{"compound": "ordered Ta0.5Nb0.5WSe4", "space_group": "Pm", "method": "WC", "remark": "doubtful: it includes the strain energy of another functional's geometry", "ΔEf [eV/atom]": -0.4}
{"compound": "Sn2SiGe3", "space_group": "Cm", "method": "PET-OMat-S (machine-learned potential)", "ΔEf [eV/atom]": 0.1}
{"compound": "B4NPAs2", "space_group": "Pmm2", "method": "MACE-MPA-0 (machine-learned potential)", "remark": "doubtful: it includes the strain energy of another functional's geometry", "ΔEf [eV/atom]": 0.3}
{"compound": "Hf-Ta compound Hf3Ta", "space_group": "Pmm2", "method": "MACE-MPA-0 (machine-learned potential)", "ΔEf [eV/atom]": 0.1}
{"compound": "ordered Ga3.5Al0.5NAs3", "space_group": "R3m", "method": "PBE", "ΔEf [eV/atom]": -0.2}
{"compound": "Cu3CSe", "space_group": "Pmmm", "method": "SevenNet-l3i5 (machine-learned potential)", "ΔEf [eV/atom]": 0.5}
{"compound": "ordered In0.5Ga0.5P0.5As0.5", "space_group": "P-4m2", "method": "PBEsol", "remark": "doubtful: it includes the strain energy of another functional's geometry", "ΔEf [eV/atom]": -0.2}
{"compound": "LiGaSe2", "space_group": "Pna21", "method": "WC", "remark": "doubtful: it includes the strain energy of another functional's geometry", "ΔEf [eV/atom]": -0.9}
{"compound": "C5Ge2Si5", "space_group": "Pmm2", "method": "PBEsol", "ΔEf [eV/atom]": 0.4}
{"compound": "lead cadmium sulfide (PbCdS2)", "space_group": "Amm2", "method": "rev-vdW-DF2", "ΔEf [eV/atom]": -0.5}
{"compound": "4H-silicon carbide", "system": "P63mc before relaxation", "method": "PBE", "ΔEf [eV/atom]": -0.3, "experimental value": "formation enthalpy -66.6 kJ/mol (4H)"}
{"compound": "Pb2SSe", "space_group": "Amm2", "method": "LDA", "ΔEf [eV/atom]": -0.6}
{"compound": "cobalt zinc germanide (Co4ZnGe3)", "space_group": "R3", "method": "MACE-MPA-0 (machine-learned potential)", "ΔEf [eV/atom]": -0.2}
{"compound": "yttrium scandium indium nitride (YSc2In2N5)", "space_group": "Cmcm", "method": "r2SCAN", "ΔEf [eV/atom]": -1.2}
{"compound": "C15 MgZn2", "system": "R32 starting configuration", "method": "revTPSS", "remark": "doubtful: it includes the strain energy of another functional's geometry", "ΔEf [eV/atom]": -0.1, "experimental value": "MgZn2 (P63/mmc): formation enthalpy -32.7 kJ/mol (298 K, tin solution calorimetry)"}
{"compound": "NbPt3S6Se2", "space_group": "P2/m", "method": "PBE", "remark": "doubtful: it includes the strain energy of another functional's geometry", "ΔEf [eV/atom]": -0.4}
{"compound": "ordered ReS0.5Se0.5Te", "space_group": "P3m1", "method": "PBEsol", "remark": "doubtful: it includes the strain energy of another functional's geometry", "ΔEf [eV/atom]": 0.1}
{"compound": "Cu-In-Sn compound Cu6InSn", "space_group": "P4/mmm", "method": "r2SCAN", "ΔEf [eV/atom]": 0.0}
{"compound": "Ge2Sc2Te5", "space_group": "P-3m1", "system": "P-3m1 order with 14% unlike pairs", "method": "PET-OMat-S (machine-learned potential)", "remark": "doubtful: it includes the strain energy of another functional's geometry", "ΔEf [eV/atom]": -0.7}
{"compound": "MgGa2H8", "space_group": "P-3m1", "method": "PET-OMat-S (machine-learned potential)", "remark": "doubtful: it includes the strain energy of another functional's geometry", "ΔEf [eV/atom]": 0.0}
{"compound": "K-Ag-Bi compound K3Ag3Bi2", "space_group": "P-6m2", "method": "PET-OMAD-S (machine-learned potential)", "ΔEf [eV/atom]": 0.0}
{"compound": "tantala", "space_group": "Pbam", "method": "TPSS", "remark": "doubtful: it includes the strain energy of another functional's geometry", "ΔEf [eV/atom]": -2.7, "experimental value": "Ta2O5 (phase not stated): formation enthalpy -488.8 kcal/mol (298 K, combustion calorimetry)"}
{"compound": "GaInAsBi", "space_group": "R3m", "method": "LDA", "ΔEf [eV/atom]": -0.1}
{"compound": "PbSiCSn", "space_group": "P3m1", "method": "rev-vdW-DF2", "ΔEf [eV/atom]": 0.4}
{"compound": "Fe3Co7", "space_group": "Amm2", "method": "SevenNet-0 (machine-learned potential)", "ΔEf [eV/atom]": 0.0}
{"compound": "ordered Hf1.5Zr1.5N2", "space_group": "Cm", "method": "PET-OMat-S (machine-learned potential)", "ΔEf [eV/atom]": -1.5}
{"compound": "ordered NiGe0.4Si0.6", "space_group": "C2/m", "method": "r2SCAN", "ΔEf [eV/atom]": -0.2}
{"compound": "cadmium titanium oxide", "space_group": "Imma", "method": "LDA", "ΔEf [eV/atom]": -2.5, "experimental value": "CdTiO3 (phase not stated): formation enthalpy -1231.8 kJ/mol (298 K)"}
{"compound": "In2GaAlSe6", "space_group": "P-6m2", "method": "LDA", "ΔEf [eV/atom]": -0.5}
{"compound": "TiSnSe4", "space_group": "I-4m2", "method": "r2SCAN", "remark": "doubtful: it includes the strain energy of another functional's geometry", "ΔEf [eV/atom]": -0.6}
{"compound": "ordered GeS0.75Se0.25", "space_group": "Cmmm", "method": "PBE", "ΔEf [eV/atom]": -0.2}
{"compound": "TaNbP2", "space_group": "Pc", "system": "Pc order with 38% unlike pairs", "method": "PBEsol", "ΔEf [eV/atom]": -1.1}